ordered PbSnSeS0.5Te0.5 (#8), +2% biaxial strain parallel to (001) | r2SCAN | volume 29.8 A^3/atom
MgSi2YZn (#47) | r2SCAN | volume 18.6 A^3/atom
Al2S2Se2Sr (#66) | HSE12s | volume 25.4 A^3/atom
O6SnTa2 (#15) | MACE-MPA-0 (machine-learned potential) | volume 13.4 A^3/atom [observed: O6SnTa2 (Cc): volume = 12.85 Å³/atom (diffraction)]
O3-CoNaO2 (#166), -2% biaxial strain parallel to (0001) | AM05+U | volume 9.0 A^3/atom
RbMg4Sb3 (P4/mmm), at 2 GPa | MS2 | volume 28.9 A^3/atom
AsCa2ClMg2Se2 (#44) | PBEsol | volume 23.0 A^3/atom
CaBi2O6 (P-31m), -0.5% biaxial strain in the (0001) plane | HSE06 | volume 14.6 A^3/atom
Co2AlSi2 (P-3m1), +0.75% biaxial strain in the (10-10) plane | r2SCAN | volume 12.2 A^3/atom
Cr3Co6In2Ga (Immm) | r2SCAN | volume 12.5 A^3/atom
Nb3W2Mo4 (P-3m1) | rev-vdW-DF2 | volume 16.3 A^3/atom
BaO6SiTe (#188) | vdW-DF2 | volume 14.9 A^3/atom
Ba3O9PbSn2 (#164) | PBEsol | volume 14.5 A^3/atom
Al6Si5 (#167) | MACE-MPA-0 (machine-learned potential) | volume 19.3 A^3/atom
BeC2 (#136) | rev-vdW-DF2 | volume 9.5 A^3/atom
InB4As2P3 (R3m) | r2SCAN | volume 14.9 A^3/atom
AlMn (#123), external pressure of 5 GPa | BEEF-vdW | volume 12.4 A^3/atom
CuP2Y (#119) | r2SCAN | volume 17.6 A^3/atom [observed: CuP2Y (Cmme): volume = 17.13 Å³/atom (diffraction)]
ordered In0.5Sc0.5N (#122) | PBEsol | volume 14.8 A^3/atom
AlFeGa (#43) | SOGGA | volume 12.5 A^3/atom
Nb2Ru3Y (#123) | r2SCAN+SOC | volume 17.3 A^3/atom
LaNa2S3ScSe (#6) | PET-OMat-S (machine-learned potential) | volume 23.9 A^3/atom
CdMg2Pd3Zn2 (#71) | HSE06 | volume 15.9 A^3/atom
ordered KLi2As0.5Sb0.5 (#25) | BLYP | volume 27.1 A^3/atom
W2VMoC4 (R3m) | r2SCAN | volume 10.0 A^3/atom
ordered HgSn0.5Si0.5As2 (#82) | PET-OMAD-S (machine-learned potential) | volume 25.9 A^3/atom
C2Ca-II (#15) | PBEsol | volume 15.6 A^3/atom [observed: C2Ca (P-1): volume = 16.32 Å³/atom (diffraction)]
O8Pb2Ti3 (#12) | r2SCAN | volume 13.9 A^3/atom
ordered Cs0.5Rb0.5HSe (#1) | WC | volume 30.5 A^3/atom
wurtzite BSb | TM | volume 17.6 A^3/atom
BiP2S2Sb (#1) | optB88-vdW | volume 28.1 A^3/atom
GaHfInMgO6 (#146) | MACE-MPA-0 (machine-learned potential) | volume 11.6 A^3/atom